Computed values

Ta$_{2}$Nb$_{2}$C$_{3}$ [#160], (11$\bar{2}$0) face, 4.7 Å thick film by PBEsol -> avg. NN distance r$_{NN}$ 2.068 Å, slab thickness d between the centres of the outermost atoms 3.079 Å, minimum interatomic distance 2.014 Å
WMoS2Te2 [Cm] by HSE06@PBE -> calculated minimum vertical band gap 1.815 eV
BaCu2S2 [I4/mmm], (100) surface, 7.7 Å film by rSCAN -> electron affinity 3.17 eV
MgCdZnO$_{3}$ [#8], (010) face, 10.0 Å thick film by HSE06@PBE -> electron affinity 4.24 eV
YScAl$_{4}$N$_{6}$ [#8] by PBE -> a 5.736 Å, b 10.02 Å, length of lattice vector c 5.096 Å, lattice parameter β (conventional cell) 90.09 degrees
Mo2SSe3 [Cm], sheet, 2 layers by r²SCAN+rVV10 (remark: doubtful) -> IP 4.97 eV
In$_{5}$GaN$_{6}$ [#25], neutral nitrogen interstitial ($\mathrm{N_{i}}$), cell size N$_{atoms}$ = 24 by PBE -> max. displacement of host atoms 0.622 Å
HfZrC$_{2}$ [#166], phosphorus on the carbon site (PC), 1-in-14 replacement by PBEsol -> density of states N(E) averaged over approximately E$_{F}$ ± 0.4 eV 0.155 states/eV per atom
W$_{2}$Mo$_{5}$ [#166], (0001) face, 19.0 Å thick film by PBEsol -> workfunction 4.05 eV
Sn$_{3}$Ge$_{4}$Si$_{3}$ [#8], phosphorus on the silicon site (PSi) (site 2 of 3), 1-in-9 replacement by r²SCAN (remark: doubtful: the k-mesh, or the interpolation on it, may be too coarse) -> substitutional energy 0.02 eV
Ge$_{2}$PBr, iodine on the bromine site (IBr) in a sheet, 1-in-8 replacement by HSE06@PBE (remark: doubtful) -> electron affinity 4.07 eV
ReSnS$_{2}$Te$_{2}$ [#44] by SevenNet-l3i5 (machine-learned potential) -> enthalpy of formation -0.30 eV/atom
In2O3 [Pbcn], (010) surface, 5.6 Å film by PBEsol (remark: doubtful: it includes the strain energy of another functional's geometry) -> E$_{surf}$ 1.43 J/m²
Cs$_{2}$InAlBrCl$_{5}$ [#107] by PBE -> average volume per atom 33.0 Å³ per atom
Ge4S2SeTe [Cm], (010) surface, 4.0 Å film by PBEsol -> calculated minimum vertical band gap 0.986 eV
CuPt-ordered GaAlAs$_{2}$, neutral gallium-on-arsenic antisite defect (GaAs) (next to 1 Al and 3 Ga), cell size N$_{atoms}$ = 64 by HSE06@PBE -> total spin moment per cell 1.999 μ_B, largest on-site spin moment 0.178 μ_B
anatase hafnium(IV) oxide, (110) face, 5.7 Å thick film by PBE -> calculated minimum vertical band gap 3.815 eV; vs lab value: bulk HfO2 (phase not stated): smallest direct gap = 5.9 eV
Ti$_{2}$Si$_{3}$C$_{5}$ [#156], neutral missing silicon atom (VSi) (site 1 of 3), pure-element reservoirs, 30-atom supercell by PBE (remark: doubtful) -> energy of formation 6.86 eV
rocksalt silver monochloride, (001) face, 5.5 Å thick film by PBE0@PBE -> calculated minimum vertical band gap 4.599 eV; vs lab value: bulk AgCl (Fm-3m): smallest direct gap = 5.1 eV (roughly, at an unstated temperature, from the absorption edge)
VF3 [R-3c] by LDA (remark: doubtful: it includes the strain energy of another functional's geometry) -> enthalpy of formation -3.01 eV/atom; vs lab value: formation enthalpy = -319 kcal/mol (298 K)
SiSn [#156], neutral silicon-on-tin antisite defect (SiSn), Si-rich case, periodic cell with 36 atoms by MACE-MPA-0 (machine-learned potential) -> energy of formation 0.21 eV
BaH2 [Pnma], (100) surface, 16.6 Å film by SCAN (remark: doubtful: it includes the strain energy of another functional's geometry) -> E$_{surf}$ 0.44 J/m²
K$_{2}$Ag$_{4}$Cl$_{4}$IBr [#6] by PBEsol -> mean interatomic distance between potassium and its 6 nearest neighbouring atoms 3.287 Å
HfZr$_{4}$N$_{5}$ [#12], neutral missing zirconium atom (VZr) (site 1 of 2), cell size N$_{atoms}$ = 30 by vdW-DF-cx -> density of states N(E) averaged over approximately E$_{F}$ ± 0.4 eV 0.259 states/eV per atom
Sn$_{2}$Si$_{3}$Ge$_{5}$ [#8], neutral missing tin atom (VSn) (site 1 of 2), cell size N$_{atoms}$ = 30 by r²SCAN -> density of states N(E) averaged over approximately E$_{F}$ ± 0.4 eV 0.196 states/eV per atom
Ag$_{2}$AlGaAs$_{2}$I$_{2}$ [#5], (100) face, 12.3 Å thick film by r²SCAN -> IP 5.21 eV
Ag$_{6}$ZnIn [#123], neutral missing zinc atom (VZn), cell size N$_{atoms}$ = 32 by PBE -> average outward breathing displacement of the defect's nearest neighbours -0.013 Å, max. displacement of host atoms 0.048 Å
MnBi$_{2}$S$_{2}$Te$_{2}$ [#160], ultrathin sheet, 2L by LDA -> cleaving energy 0.44 J/m²
AgBiS2 [R-3m], (11-20) surface, 8.1 Å film by revPBE (remark: doubtful: it includes the strain energy of another functional's geometry) -> E$_{surf}$ 0.14 J/m²
2H-SiC [P63mc], (11-20) surface, 7.7 Å film, hydrogen-capped by r²SCAN -> γ (relative to bulk and molecular H$_{2}$) 0.015 J/m²
HfZrC [Pmn21] by r²SCAN -> density of states N(E) averaged over approximately E$_{F}$ ± 0.2 eV 0.594 states/eV per atom
ZrSnS$_{4}$ [#12], ultrathin sheet, 2L by LAK -> electron affinity 6.18 eV